BaMnO3 (P63mc) | AM05 (remark: in its own antiferromagnetic order) | total magnetic moment per atom 0.0 μB/atom
Mn2ZnO4 (I41/amd, #141) | DFT (r2SCAN) (remark: in its own antiferromagnetic order) | total magnetic moment per atom 0.0 μB/atom
1T-TiTe2 (P-3m1) | revPBE+D3 | total magnetic moment per atom 0.0 μB/atom
Zr5Ge3 (P63/mcm, #193) | HSEsol | total magnetic moment per atom 0.0 μB/atom
Ga2CoO4 (Imma, #74) | DFT (LDA) (remark: in its own antiferromagnetic order) | total magnetic moment per atom 0.0 μB/atom
Cs2AgF4 (Cmce) | r2SCAN+D4 | total magnetic moment per atom 0.1 μB/atom; vs experiment: saturation moment per atom = 0.1286 μB (saturation magnetization)
Rh3Th7 (P63mc, #186) | rev-vdW-DF2 | total magnetic moment per atom 0.0 μB/atom
Bi5Ti3Cs (P6/mmm, #191) | MS2 | total magnetic moment per atom 0.0 μB/atom